DFT results

Compound & Symmetry & Functional & Result & measured \\
\hline
tetragonal Fe3Pt & P4/mbm & DFT-r2SCAN & maximum local magnetic moment 3.11 μ_B; saturation magnetisation μ_0M_s 2.07 T; modulus of the electron spin polarization P(EF) 59 %; E(lowest non-FM order) − E(FM) 130 meV per magnetic atom & Fe0.75Pt0.25 (Pm-3m): saturation moment per atom 2.15 μB; Fe3Pt (Cu3Au type, Pm-3m): ordered moment 2.7 μB (for Fe, 4.2 K, atomically ordered) \\
cubic Li3SeF & Pm-3m & DFT-HSE06 & calculated bandgap 5.01 eV & - \\
orthorhombic NaCrTiO4 & Pmmn & DFT-r2SCAN & magnetic moment per atom 0.00 μ_B/atom & - \\
orthorhombic La3GaOS5 & Pnma & DFT-r2SCAN & hydrogenic donor binding energy 26.96 meV; donor Bohr radius 13.7 angstrom; static permittivity εs in the screened Coulomb potential of a point charge 19.2 & - \\